Formula  Space group  Case  Theory  Remark  Result  measured
W$_{2}$Si$_{3}$O$_{12}$  R$\bar{3}$c, no. 167  -  r2SCAN  -  bulk elastic modulus 108 GPa  -
La2Sc3O7  C2/m  -  r2SCAN  -  reflectance contrast between polarisations at 633 nm 8 points; ⟨ε$_{2}$^inter⟩ (λ = 800–2500 nm) 4.1; ⟨σ$_{abs}$⟩/V over the 700–1350 nm band for a small sphere in H₂O 21.2 μm² per μm³; ⟨σ$_{abs}$⟩/V over the 400–700 nm band for a small sphere in H₂O 2.9 μm² per μm³  -
In4Te2S  P2/m  -  HSE06  -  theoretical minimum vertical gap between the valence and conduction bands 0.38 eV  -
vacancy-ordered double perovskite cesium hexabromotellurate(IV)  -  -  r2SCAN+rVV10  -  theoretical E$_{gap}$ 2.10 eV  optical gap = 1.9 eV (powder, absorption edge)
CuSi$_{2}$P$_{3}$  Cmc2$_{1}$, no. 36  -  HSEsol  -  formation energy per atom -0.27 eV per atom  -
Mg$_{2}$CdN$_{2}$  I4/mmm, no. 139  -  r2SCAN with the gap of HSE06, with independent particles  -  extinction coefficient k of the film at 193 nm 1.67; 193 nm refractive index (RI) of the film 1.67  -
Sn3SeS2  Pnma  -  r2SCAN+rVV10  -  modulus of rigidity 21 GPa; Young's modulus 51 GPa  -
Ba$_{2}$CuWO$_{6}$  Cmc2$_{1}$, no. 36  -  r2SCAN+U  the magnetic order is undecided  maximum local moment m$_{max}$ 0.67 Bohr magnetons; net magnetization 0.08 T; ferromagnetic stabilization energy relative to the lowest competing magnetic order 0.2 meV per magnetic atom  -
rhombohedral MoBO3  R-3c  temperature: 300, grain: 1000  Boltzmann equation in r2SCAN  -  mean relative phonon linewidth at 300 K (BTE, r2SCAN) 0.64 %; off-diagonal share of the lattice thermal conductivity at 300 K from r2SCAN Boltzmann transport 1.29 %  -
CuCd2AlTe4  I-4  -  r2SCAN  -  high-frequency dielectric constant ε$_{∞}$ (r2SCAN) 8.13  -
CaMg$_{2}$P$_{2}$  P$\bar{3}$m1, no. 164  temperature: 300  r2SCAN  -  largest eigenvalue of κ$_{lat}$ (r2SCAN, phonon BTE, T = 300 K) 8.76 W/(m K); lattice contribution to the thermal conductivity at 300 K (directional average, single isotope per element, r2SCAN + BTE) 8.65 W/(m K); 4-phonon to total scattering rate ratio for heat-carrying modes (phonon BTE, r2SCAN, 300 K) 5.7 %; mean free path above which phonons carry half of the heat at 300 K (Boltzmann transport, r²SCAN) 29.7 nm; a-axis lattice thermal conductivity at 300 K (r2SCAN, phonon BTE) 8.76 W/(m K); lattice contribution to the thermal conductivity along b at 300 K (Boltzmann transport, r2SCAN meta-GGA) 8.76 W/(m K)  -
RuP$_{4}$ (ruthenium tetraphosphide)  P4$_{1}$2$_{1}$2, no. 92  temperature: 300  Boltzmann equation in PET-MAD, on a structure that the potential relaxed and DFT didn't  -  MLIP-BTE ⟨κ$_{lat}$⟩ at 300 K 16.49 W/(m K); lattice thermal conductivity along the most conductive direction at 300 K from the Boltzmann transport equation with a machine-learned potential 16.63 W/(m K); lattice contribution to the thermal conductivity at 300 K, minimized over direction (Boltzmann equation, ML interatomic potential) 16.41 W/(m K); κ$_{L}$,max/κ$_{L}$,min at 300 K (MLIP, BTE) 1.01; average lattice thermal conductivity without isotope scattering at 300 K from the Boltzmann transport equation with a machine-learned interatomic potential 17.01 W/(m K); mean ratio of phonon linewidth to phonon frequency at 300 K from the Boltzmann equation with MLIP force constants 0.53 %  -
TlLaO2  R-3m  -  r2SCANh  -  volume per atom 19.2 A^3/atom  -
TaWB$_{2}$  I$\bar{4}$m2, no. 119  -  r2SCAN  -  density 14.90 g/cm3; energy above the convex hull of competing phases 18 meV/atom; cohesive energy E$_{c}$ 7.70 eV per atom; Fermi-level density of states 0.28 per eV per atom  -
Cs$_{3}$In$_{5}$Cl$_{12}$  Im$\bar{3}$m, no. 229  (321) face  r2SCAN+rVV10  perhaps lowered by a distortion  surface energy σ 0.11 J m⁻²  -
Rb$_{2}$WO$_{2}$F$_{4}$  P2$_{1}$/m, no. 11  -  r2SCAN  -  density 5.10 g/cm3; energy above the convex hull of competing phases -71 meV/atom; cohesive energy E$_{c}$ 4.97 eV per atom  -
VW$_{4}$Mo$_{4}$  Fmmm, no. 69  -  r2SCAN  -  net magnetic moment μ 0.00 μ_B/atom  -
Zr2WN2  P4/nmm  -  r2SCAN  -  bulk elastic modulus 270 GPa  -
Mg$_{3}$WN$_{4}$  Pmn2$_{1}$, no. 31  -  r2SCAN  -  net magnetic moment μ 0.00 μ_B/atom  -
SrSc$_{3}$Te$_{6}$  C2/m, no. 12  -  PBEsol  -  modulus of rigidity 15 GPa; Young's modulus 38 GPa  -
Rb$_{3}$Ca$_{2}$VMo$_{2}$O$_{12}$  C2, no. 5  -  r2SCAN  -  density 3.73 g/cm3; energy above the convex hull of competing phases 14 meV/atom; cohesive energy E$_{c}$ 5.42 eV per atom  -
Hf$_{3}$SiO$_{8}$  P$\bar{4}$3m, no. 215  -  r2SCAN  -  modulus of rigidity 99 GPa; Young's modulus 263 GPa  -
In4AsP3  P-43m  -  r2SCAN+rVV10  -  volume per atom 26.1 A^3/atom  -
Ac$_{4}$IrCSeI  P3m1, no. 156  -  r2SCAN  -  theoretical E$_{gap}$ 0.00 eV  -
Na$_{2}$Ti$_{3}$O$_{7}$ (disodium trititanate)  P2$_{1}$/m, no. 11  -  r2SCAN+U  -  net magnetic moment μ 0.00 μ_B/atom  -
Ba2SrC6F5  P3m1  -  r2SCAN  -  lowest plasma energy E$_{p}$ over electric-field directions 0.02 eV; ω$_{p}$,mid/ω$_{p}$,max (principal values) 1; solar-weighted absorptance of a planar surface 57 %; daylight transmittance at a film thickness of 10 nm 98 %; −Re(ε)/Im(ε) at a wavelength of 633 nm 0.00; reflectivity at 633 nm 53 %  -
Cr2SiO5  I41/amd  temperature: 600  HSE06  without scattering by spins  lattice contribution to the thermal conductivity at 600 K, maximum over all directions (Boltzmann transport, HSE06) 16.41 W/(m K); isotopically pure mean κ$_{L}$ at 600 K (HSE06, BTE) 13.41 W/(m K); lattice thermal conductivity κ$_{a}$ at 600 K (Boltzmann transport, HSE06 hybrid functional) 16.41 W/(m K); lattice thermal conductivity κ$_{b}$ at 600 K from HSE06 BTE calculations 16.41 W/(m K); κ$_{L}$,c (600 K, BTE, HSE06) 7.25 W/(m K)  -
Li$_{3}$TaO$_{4}$ (trilithium tantalate)  P2/c, no. 13  -  HSE06  -  theoretical E$_{gap}$ 6.13 eV  Li3TaO4 (alloy, Fm-3m): band gap = 4.65 eV
Ca6CBi2  Fm-3m  -  r2SCAN  -  formation energy per atom -0.67 eV per atom  -
Mn$_{3}$Sb$_{2}$S$_{6}$  Cmc2$_{1}$, no. 36  -  r2SCAN+rVV10  without LO-TO splitting  highest-frequency Γ mode without LO–TO splitting 315 cm^-1  -
LiGaO2  Cm  -  r2SCAN  -  bulk elastic modulus 99 GPa  -
Ca$_{2}$H$_{2}$Te  I4/mmm, no. 139  (102) face  r2SCAN  -  surface energy σ 0.53 J m⁻²  -